InGaAl4As4P2 (Cm) by MACE-MPA-0+D3(BJ) (machine-learned potential) -> mean atomic volume 22.7 Å³/atom
Sn3Si3C4Ge2 (P3m1), at 1 GPa by DFT (PBEsol) -> mean atomic volume 16.4 Å³/atom
rhombohedral Na4HgP2 (R-3m, No. 166), -1.5% uniaxial strain along [0001] by DFT (PBEsol) -> mean atomic volume 25.6 Å³/atom [experiment: unstrained Na4HgP2 (R-3m): volume = 26.32 Å³/atom (diffraction)]
Ba2AsBr (R-3m) by PBEsol+D3(BJ) -> mean atomic volume 35.1 Å³/atom
hexagonal Cs2WO3 (P-62c, No. 190) by DFT (PBEsol) -> mean atomic volume 27.9 Å³/atom
D022 ZrAl3 (I4/mmm, No. 139) by hybrid DFT (HSE06) -> mean atomic volume 17.5 Å³/atom
BaMnOsO6 (P-31c) by PET-OMat-S (machine-learned potential) -> mean atomic volume 15.1 Å³/atom
monoclinic Y3CoTe (P21/m, No. 11) by DFT (r2SCAN) -> mean atomic volume 26.0 Å³/atom